Simulation summary

Q: What does GGA-PBEsol give for anatase titania [I41/amd] (C2/c before relaxation)?
A: The formation energy is -3.16 eV/atom.
Experimentally, TiO2 (I41/amd) has a formation enthalpy of -939.7 kJ/mol (anatase, 298 K).

Task: estimate the r²SCAN+D3(BJ) result for ordered In0.5Ga0.5AlSe3 [R3] (remark: doubtful: it includes the strain energy of another functional's geometry).
Answer: formation energy -0.74 eV/atom

Q: What does GGA-PBEsol give for ordered Hf0.25Ti0.25Zr0.5S2 [C222] (remark: doubtful: it includes the strain energy of another functional's geometry)?
A: The formation energy is -1.40 eV/atom.

Task: estimate the PET-MAD-S 1.6+D3(BJ) (machine-learned potential) result for potassium hexafluoroplatinate(IV) [P-3m1].
Answer: formation energy -2.42 eV/atom
As measured, K2PtF6 (P-3m1) has a formation enthalpy of -2055 kJ/mol (at 298 K, by solution calorimetry).

Q: What does PET-OMAD-S (machine-learned potential) give for ordered In0.25Al0.75Sb [Pmm2]?
A: The formation energy is -0.10 eV/atom.

Task: estimate the SevenNet-0 (machine-learned potential) result for PbSrTiSnO6 [P4/mmm].
Answer: formation energy -2.28 eV/atom

Task: estimate the GGA-PBE result for PtNiSi (platinum nickel silicide) [F-43m] (remark: doubtful: it includes the strain energy of another functional's geometry).
Answer: formation energy -0.60 eV/atom

Task: estimate the GGA-PBE result for TiNbC2 (titanium niobium carbide) [P4/mmm].
Answer: formation energy -0.79 eV/atom